DFT results

[PET-MAD-S 1.6 (machine-learned potential)] ZnWO₄ (zinc tungstate) (I4₁/a, tetragonal): volume = 11.2 Å³/atom; vs measured: ZnWO4 (P2/c): volume = 11.03 Å³/atom (diffraction)
[DFT-PBEsol] CuGaHg₂STe₃ (Cm, monoclinic): lowest optical phonon at the zone centre (negative if imaginary) = 34.13 cm⁻¹
[DFT-r2SCAN] Cu₂S₂Se₂SnZn (Fmm2, orthorhombic): formation energy = -0.52 eV/atom
[SG4] GaIn₃P₂Sb₂ (R3m, rhombohedral), +1.2% biaxial strain in the (0001) plane: density of states within about 0.2 eV of the Fermi level = 0.039 states/eV per atom, energy relative to the unstrained cell = 2.726 meV/atom, mean in-plane stress, positive in tension = 1.304 GPa
[r2SCAN+D4] LiCa2AgBr6 (R3) (remark: doubtful): hole mass (harmonic mean over directions) = 3.062 m_e
[r2SCAN+D3(BJ)] AlCaSr (P4/nmm, tetragonal), on the lattice of SrCaZn: density of states within about 0.2 eV of the Fermi level = 0.960 states/eV per atom
[DFT (LDA)] AlBGa₂Sb₄ (P3m1, trigonal): lowest optical phonon at the zone centre (negative if imaginary) = 38.86 cm⁻¹
[HISS] As₆Ga₄In₃N (Cm, monoclinic): mean electron effective mass = 0.06 m_e
[PET-OMat-S (machine-learned potential)] Sr2CaPbTe4 (P2/m): formation energy = -1.38 eV/atom
[DFT-r2SCAN] ZrNi2Si2 (I4/mmm), -1.5% biaxial strain in the (110) plane: strain normal to the (110) plane = 1.427 %
[HISS] AsNbZr (I4/mmm, tetragonal): theoretical band gap = 0.00 eV
[SCAN] Ga₃Y (Pm-3m, cubic): density of states within about 0.2 eV of the Fermi level = 0.392 states/eV per atom, mean Fermi velocity = 7.958 10⁵ m/s
[G0W0+BSE] Li₅GaO₄ (pentalithium gallate) (P2/m, monoclinic): binding energy of the lowest direct exciton = 0.819 eV, energy of the lowest bright exciton = 5.726 eV, refractive index at 589 nm with excitons = 1.810
[r2SCAN+D3(BJ)] S₃Sb₄SeTe₂ (R3m, rhombohedral), +3.6% shear strain between [11-20] and [1-100] (remark: without LO-TO splitting): highest zone-center phonon frequency = 261 cm-1
[optB86b-vdW] N₆VW₅ (P-6m2, hexagonal): volume = 10.0 Å³/atom
[r2SCAN+D3(BJ)] AsMgNa₂SbZn (Pmm2, orthorhombic): theoretical band gap = 0.66 eV